Our DFT code (PBEsol) run on BN: monolayer hexagonal BN with 3 C added and 1 N removed, structure 725dd1 finished: ΔE vs. initial structure = 2.12 eV
r²SCAN run on orthorhombic Ca1 O3 Pt1 in Cmcm, no. 63 finished: net spin moment = 0.0 Bohr magnetons per atom
PBEsol run on Au on BO2-ended BaZrO3 at +0% strain, with Ca in its skin, Ru first finished: work of separation W_sep = 3.23 J/m^2
r²SCAN run on orthorhombic F5 Pb1 Sb1 in Pbcm, no. 57 finished: crystallographic density Dx = 6.22 g/cm^3, energy above the lowest-energy combination of other phases = -29 meV atom⁻¹, atomisation energy per atom = 3.94 eV/atom
VASP (PBEsol) run on BP grown at 1100 °C (anion share 1) with Be at a doping level of 10^19.3 cm⁻³ finished: log₁₀(p/cm⁻³) = 19.30, acceptor level measured from the valence-band edge = 0.0710 eV, log10 concentration at the solubility limit (at./cm³) = 18.76, dopant supersaturation = 0.214 eV
r2SCAN+rVV10 run on PbFCl-type LaSF finished: volume = 19 Å³ per atom [experiment: volume 19.09 Å³/atom (diffraction)]
band alignment in G0W0 (on r2SCAN's bands) run on monoclinic Br4 Cl2 In1 Tl1 (001) in C2/m, no. 12 finished: IP (G0W0) = 8.47 eV, E_vac − E_CBM (G0W0, most stable face) = 5.22 eV
PBE run on orthorhombic CrB (111), no spin finished: vacuum work function = 5.0 eV [experiment: CrB (Cmcm): work function 3.02 eV (extrapolated to 0 K from linear high-temperature dependence)]
Our DFT code (PBEsol) run on Si: silicon with 1 B, 1 O and 1 H added, and 2 Si removed, structure 755b83 finished: ΔE vs. initial structure = -0.27 eV
r²SCAN run on hexagonal Al3 B1 C3 (101̄0) in P6₃/mmc, no. 194 finished: ionization energy (IE) calculated with a semilocal XC functional = 4.82 eV, semi-local DFT electron affinity (EA) = 2.68 eV
HSE06+D3 run on PbHg3Si2F18 in P-3 finished: computed minimum direct band gap = 4.12 eV, crystallographic density Dx = 6.11 g/cm^3, energy above the lowest-energy combination of other phases = 1 meV atom⁻¹
r2SCAN+rVV10 run on MgBrCl in P-3m1 finished: total (electronic + ionic) dielectric constant = 5
r2SCAN+rVV10 run on tetragonal Br4 Cs2 Pd1 (112) in I4/mmm, no. 139 finished: surface formation energy = 0.2 J/m^2
r2SCAN+rVV10 run on YSnI in P4/nmm finished: formation enthalpy = -1.1 eV/atom
PBEsol run on rhombohedral Pd2 Se3 Tl1 in R3̄m, no. 166 finished: net spin moment = 0.0 Bohr magnetons per atom
r²SCAN run on monoclinic Ca3 O6 W1 in P2₁/c, no. 14 finished: crystallographic density Dx = 5.17 g/cm^3, energy above the lowest-energy combination of other phases = 8 meV atom⁻¹, atomisation energy per atom = 6.19 eV/atom